DFT results

NbWS4 (R-3m), 2 + 2 superlattice
functional: r²SCAN+D3(BJ)
density: 5.936 g/cm^3
average nearest-neighbour interatomic distance: 2.442 Å
a-axis length: 3.291 Å
unit cell dimension c: 72.48 Å
average distance from Nb to its 6 nearest neighbors: 2.458 Å
average distance from W to its 6 nearest neighbors: 2.426 Å

La2C2N4BrCl (Pm), 1 + 1 superlattice
functional: SevenNet-0 (machine-learned potential)
B0: 71 GPa

BaFeCoP2 (I-4m2)
functional: SOGGA
theoretical electronic band gap: 0.00 eV

Bi4Se2S (R-3m)
functional: rVV10
volume per atom: 31.0 A^3/atom

ZrTe (P-6m2)
functional: SCAN
volume per atom: 24.0 A^3/atom
experiment: volume = 23.63 Å³/atom (diffraction)

Sr4GeSi3 (Pmm2)
functional: HSE
formation energy from the elements: -0.52 eV per atom

Ru2BC (P-6m2), 1 + 1 superlattice
functional: MS-PBEl
formation energy from the elements: 0.13 eV per atom

Er2SbSe (R-3m)
functional: HSE
density of states within about 0.4 eV of the Fermi energy: 0.365 states/eV per atom
spin polarization near EF: -11.28 %
largest atomic spin magnetic moment: 3.020 μ_B